DFT results

## Cu2CdSnO4 (No. 164), biaxially strained by +0.8% in the (11-20) plane
MACE-MPA-0 (machine-learned potential) results
volume: 15 Å³/atom

## AgCu2Sn (No. 187), biaxially strained by -0.8% in the (0001) plane
PBEsol results
volume: 17 Å³/atom

## HgGeSe2 (No. 31)
PBE results
remark: doubtful: it relaxed to a cell whose proportions differ from the given one's by over 8%
volume: 26 Å³/atom

## Pb2HfTiO6 (No. 25), biaxially strained by +1.6% in the (001) plane
PBE results
volume: 14 Å³/atom

## Co2ZrSi2 (No. 139)
PBEsol results
volume: 13 Å³/atom

## beta-silicon nitride (No. 176), biaxially strained by +0.75% in the (0001) plane
PBE+D3 results
volume: 11 Å³/atom
expt.: unstrained Si3N4 (P63/m): volume 10.39 Å³/atom (150 K, diffraction)

## Ni4GeSi3 (Pm), +1% uniaxial strain along [100]
SevenNet-0 (machine-learned potential) results
volume: 13 Å³/atom

## TlAlAs2 (P4/mmm), at 1.5 GPa
r²SCAN results
volume: 22 Å³/atom

## LaScTa2O8 (No. 8), under uniaxial strain of +0.75% in the [001] direction
PBEsol results
volume: 13 Å³/atom

## rutile GeO2 (P42/mnm), +0.5% biaxial strain in the (001) plane
AM05 results
volume: 10 Å³/atom
expt.: unstrained GeO2 (P42/mnm): volume 9.26 Å³/atom (diffraction)

## Pd2GeSi (No. 11), biaxially strained by +2.25% in the (010) plane
PBEsol results
volume: 15 Å³/atom

## Pb2Hg3S5 (No. 119), biaxially strained by -3% in the (001) plane
PET-OMat-S (machine-learned potential) results
volume: 30 Å³/atom

## TaSi3C4 (No. 8)
PBE results
volume: 11 Å³/atom

## Ga2S3 (gallium(III) sulfide) (No. 44), at p = 6 GPa
WC results
volume: 19 Å³/atom
expt.: Ga2S3 (Cc) at ambient pressure: volume 21.34 Å³/atom (294 K, diffraction)

## SnSi3O8 (Immm), +1.5% biaxial strain in the (010) plane
r2SCAN+D3(BJ)-ATM results
volume: 9 Å³/atom

## SnSeTe (No. 156)
rev-vdW-DF2 results
volume: 29 Å³/atom

## Sn2OH2 (C2/m), -1.5% biaxial strain in the (010) plane
LDA results
volume: 15 Å³/atom

## Ga8Se5S3 (No. 156), biaxially strained by +1% in the (0001) plane
PBE+D3(BJ) results
volume: 24 Å³/atom

## AuTeI (No. 14)
PBE+D3(BJ) results
volume: 32 Å³/atom
expt.: volume 32.36 Å³/atom (diffraction)

## RuTiAl2 (Fm-3m)
PBE results
volume: 15 Å³/atom

## Sr2TiTaO6 (No. 123)
PBEsol results
volume: 12 Å³/atom

## Bi4PO4Cl (No. 12)
PBEsol results
volume: 18 Å³/atom

## C11b tungsten disilicide
PBE results
volume: 14 Å³/atom
expt.: volume 13.48 Å³/atom (diffraction)

## hcp Ru (P63/mmc), at 4 GPa
WC results
volume: 13 Å³/atom
expt.: Ru (P63/mmc) at ambient pressure: volume 13.57 Å³/atom (diffraction)